With optB88-vdW, we obtain for orthorhombic ordered Al0.75Ga0.25As0.25Sb0.75 (Pmm2) a formation energy from the elements of -0.26 eV/atom. Calculations on rhombohedral CsLi2Sb (R-3m) with HSE yield a theoretical minimum direct band gap of 1.129 eV. Calculations on monoclinic ordered NaLiCdSe1.5S0.5 (C2) with mBEEF (remark: doubtful: it includes the strain energy of another functional's geometry) yield a formation energy from the elements of -0.98 eV/atom. Measurements on Zr2Se (Pnnm) find a volume of 19.98 Å³/atom (diffraction). Calculations on Zr2Se (P63/mmc) with GFN1-xTB (tight binding) (remark: doubtful: it relaxed to a cell whose proportions differ from the given one's by over 8%) yield a V/N of 26.9 Å³ per atom. With rVV10, we obtain for PNO2F6 (Cmmm) (at 1.5 GPa) a lowest zone-centre optic mode frequency (negative when imaginary) of 13.17 cm^-1. With HSE, we obtain for tetragonal ordered AlZr0.5Ti0.5 (P4mm) a lowest zone-centre optic mode frequency (negative when imaginary) of 133.7 cm^-1. With PET-OMAD-S (machine-learned potential), we obtain for orthorhombic SrInAlTeSe3 (Aem2) a formation energy from the elements of -1.02 eV/atom. With HISS+SOC, we obtain for Cd2Y (Fd-3m) (on the lattice of Mg2Y) an electronic DOS in a window of about ±0.2 eV centered on the Fermi energy of 0.587 states/eV per atom. With MACE-MPA-0 (machine-learned potential), we obtain for orthorhombic ordered In0.25Al0.75Sb (Amm2) a V/N of 31.3 Å³ per atom. Calculations on InGaS2 (P21/m) (+0.8% biaxial strain in the (010) plane) with GGA-PBEsol yield a V/N of 27.1 Å³ per atom. With GGA-PBEsol, we obtain for tetragonal ordered Mg0.5Cd0.5GeP2 (I-4) a lowest zone-centre optic mode frequency (negative when imaginary) of 74.31 cm^-1, an average high-frequency dielectric constant of 11.12, a lattice thermal conductivity (κxx + κyy + κzz)/3 at 300 K of 11.59 W/mK, a κph(300 K) perpendicular to the c axis of 11.78 W/mK, a lattice thermal conductivity κL along c at 300 K of 11.22 W/mK and a direction-averaged lattice contribution to the thermal conductivity at 300 K with every element isotopically pure of 12.08 W/mK. With GGA-PBEsol, we obtain for orthorhombic Cs2AuCl (Cmcm) a V/N of 40.0 Å³ per atom. Calculations on NbPt (P4/nmm) with r²SCAN yield a V/N of 16.5 Å³ per atom. With HSE, we obtain for tetragonal Na2CsNbO4 (I-42m) (-3% (001) biaxial strain) (remark: without LO-TO splitting) a highest-frequency Γ mode without LO–TO splitting of 840 cm^-1. With HSE, we obtain for EuAl2GaSi (I4mm) a single-crystal elastic constant C13 of 58.82 GPa, a single-crystal elastic constant C33 of 91.62 GPa, a single-crystal elastic constant C44 of 28.77 GPa, a largest atomic spin magnetic moment of 6.981 μ_B, a Poisson's ratio (Voigt–Reuss–Hill average) of 0.380 and a polycrystalline longitudinal sound velocity of 4.102 km/s. With r2SCAN+rVV10, we obtain for trigonal NaScMnCl6 (P312) a V/N of 23.8 Å³ per atom. Calculations on hexagonal ordered RbCd0.5Zn0.5P (P-6m2) with BEEF-vdW yield a bulk elastic modulus of 29 GPa. Calculations on rhombohedral ordered Mg1.5Zn0.5SiS4 (R-3m) with PET-OMat-S (machine-learned potential) yield a modulus of rigidity (Hill average) of 41.22 GPa, a VRH Young's modulus of 105.1 GPa, an ω_max(Γ) of the simulation cell of 452.7 cm^-1, a ΔE_mix vs. Fd-3m Mg2SiS4 and Fd-3m Zn2SiS4 of 1.343 meV per atom, a Poisson's ratio (Voigt–Reuss–Hill average) of 0.274 and a polycrystalline longitudinal sound velocity of 6.841 km/s. In the lab, Sc2O3 (Ia-3) shows a volume of 11.96 Å³/atom (diffraction). With GGA-PBEsol, we obtain for orthorhombic Sc2O3 (scandium sesquioxide) (Pbcn) a V/N of 11.1 Å³ per atom. Calculations on hexagonal Lu2CS (P6_3/mmc) with PET-MAD-S 1.6 (machine-learned potential) yield a single-crystal elastic constant C44 of 93.69 GPa, a Poisson's ratio (Voigt–Reuss–Hill average) of 0.173, a polycrystalline longitudinal sound velocity of 5.030 km/s, a polycrystalline transverse sound velocity of 3.162 km/s and a Debye characteristic temperature from elastic data of 400.2 K. Experiment gives Sr3Al2O6 (Pa-3) a formation enthalpy of -3544.7 kJ/mol, or -3.3398 eV/atom (298 K). With r²SCAN, we obtain for Sr3Al2O6 (I4/mmm) a formation energy from the elements of -3.17 eV/atom. Calculations on rhombohedral Ga4NP2As (R3m) with r²SCAN yield a V/N of 18.6 Å³ per atom. With HSE, we obtain for monoclinic Al4N3P (Cm) a lowest zone-centre optic mode frequency (negative when imaginary) of 156.1 cm^-1. With GGA-PBEsol, we obtain for hexagonal NaGeAs (P6_3mc) a single-crystal elastic constant C33 of 50.81 GPa, a single-crystal elastic constant C44 of 15.82 GPa, a Poisson's ratio (Voigt–Reuss–Hill average) of 0.238, a polycrystalline longitudinal sound velocity of 4.110 km/s, a polycrystalline transverse sound velocity of 2.411 km/s and a Debye characteristic temperature from elastic data of 278.4 K.